Simulation summary

rigid-ion Morse (force field) predicts that TiSiO4 (Cmmm) has a lowest optical phonon at the zone centre (negative if imaginary) of 38.43 cm⁻¹. LDA gives Al8Te3Se2S3 (P4mm) (remark: doubtful: it includes the strain energy of another functional's geometry) an energy of formation of -0.25 eV/atom. rSCAN predicts that In4P3As (Cm) (+1.5% biaxial strain in the (001) plane, other dimensions held) has a computed band gap of 0.59 eV. PBE predicts that Nb2BiSbS4 (P-3m1) has a density of states within about 0.2 eV of the Fermi level of 0.244 states/eV per atom. When TiOF2 (cubic, Pm-3m) at ambient pressure is measured, the band gap is 2.97 eV (powder, UV-Vis diffuse reflectance). GW (G0W0@LDA) predicts that titanium oxydifluoride (TiOF2) (P4/mmm) (under an applied pressure of 4.5 GPa) (remark: doubtful: the step to a band edge, which was taken from another method's bands, may not hold here) has a computed band gap of 4.24 eV. PBE predicts that TaCrMoC3 (P3m1) (-1% biaxial strain in the (0001) plane) has a volume of 10.0 Å³/atom. r2SCAN gives Hf2TiVN4 (P4mm) (at 2 GPa) a density of states within about 0.2 eV of the Fermi level of 0.488 states/eV per atom. PBE gives calcium zirconium oxide (CaZrO3) (P3m1) (ε_biax = +2% in the (0001) plane) (remark: without LO-TO splitting) a top optical phonon of 611 cm-1. Measurements on GaAs0.25Sb0.75 (alloy, F-43m) at ambient pressure find a band gap of 0.68 eV (polycrystal, 300 K, optical). r2SCAN gives Ga4AsSb3 (Cm) (under an applied pressure of 0.5 GPa) (remark: doubtful: the gap is so narrow that the bands may be crossed or inverted) a computed band gap of 0.09 eV. In the lab, HGaO2 (α, Pnma) shows an optical gap of 5.27 eV (direct allowed transition, sol-gel dip-coated film on quartz, UV-VIS absorption). r2SCAN gives α-HGaO2 (Pnma) (+1.5% uniaxial strain along [010]) a computed band gap of 4.20 eV. LDA gives Co4GeSi3 (P21) (at 5 GPa) a density of states within about 0.4 eV of the Fermi level of 0.381 states/eV per atom. PBEsol predicts that L11 CuNi (under an applied pressure of 3 GPa) has a change in volume of -1.431 %.